Computed values

Crystal	Space group	System	Theory	Remark	Result	experiment
NdMn2In9	Cmmm	-	DFT (PBE)	-	average volume per atom 23.8 Å³/atom	-
InGa2BSb4	P3m1	-	PET-OMat-S (machine-learned potential)	-	frequency of the lowest Γ-point optical mode (negative values denote imaginary frequencies) 14.71 cm^-1	-
AuFeOTe	Cmme	-	DFT (r2SCAN)	-	magnetic moment per atom 0.00 Bohr magnetons per atom	-
Co5Pt2Cu	P3m1	+1.5% biaxial strain in the (0001) plane, other dimensions held	DFT (LDA)	-	magnetic moment per atom 1.09 Bohr magnetons per atom	-
Ni3Pt	P-6m2	at the lattice parameters of Ni3Fe	SCAN	-	magnetic moment per atom 0.65 Bohr magnetons per atom	unstrained Ni0.75Pt0.25 (alloy): saturation moment per atom 0.44 μB
tetragonal lead titanate	-	-	DFT (r2SCAN)	-	frequency of the lowest Γ-point optical mode (negative values denote imaginary frequencies) 98.83 cm^-1; average high-frequency dielectric constant 5.938; mean long-wavelength refractive index 2.437; linear birefringence (e-ray index minus o-ray index) -0.064	electronic permittivity 7 (300 K), refractive index 2.668 (ceramic, at 633 nm)
ordered PbS0.5Se0.5	R-3m	-	DFT (PBEsol)	without LO-TO splitting	top zone-centre optical mode 189 cm^-1	-
ordered W0.5Mo0.5	Imma	uniaxial strain ε = +1.2% along [010]	EAM (force field)	-	total energy per atom referenced to zero strain 2.519 meV/atom; uniaxial stress (tension positive) 4.246 GPa	-
Ni2OTe	P21/m	-	LAK	-	electronic DOS in a window of about ±0.2 eV centered on the Fermi energy 0.401 states/eV per atom; near-EF spin polarization 56.83 %; largest on-site spin moment 1.306 μB	-
27R-silicon carbide	-	-	DFT (PBEsol)	-	lattice parameter along the a axis 3.078 Å; c-axis length 67.99 Å; crystallographic density Dx 3.223 g/cm^3; mean nearest-neighbour distance 1.885 Å; minimum first-shell coordination distance d_min of C 1.883 Å; d_max from C to its first coordination shell 1.894 Å	a = 3.08, c = 68 Å (27R), density 3.21 g/cm³ (27R)
GeSi3	P2/m	+2.4% biaxial strain in the (001) plane	DFT (PBEsol)	without LO-TO splitting	top zone-centre optical mode 480 cm^-1	Si0.75Ge0.25 (diamond-type random alloy, Fd-3m): highest zone-centre phonon 502 cm⁻¹ (film, 300 K, Raman scattering)
ordered Rb3In0.5Al0.5O3	Cm	-	DFT (LDA)	-	average volume per atom 19.1 Å³/atom	-
InSbTe3	-	sheet, +0.8% biaxial strain in its plane	MACE-MPA-0 (machine-learned potential)	-	total energy per atom referenced to zero strain 0.823 meV/atom; mean normal membrane stress (tension positive) 0.504 N/m	-
Na4CdTl3	P-4m2	-	revPBE	-	calculated Eg 0.00 eV	-
ordered W0.25Mo0.75S2	P-6m2	(0001) biaxial strain, ε = -1.6%	HSE06@PBE	-	calculated minimum direct band gap 2.296 eV	-
Co2NiSi6	Cmcm	-	PET-OMAD-S (machine-learned potential)	-	ΔE vs. I4/mmm order -3.752 meV/atom	-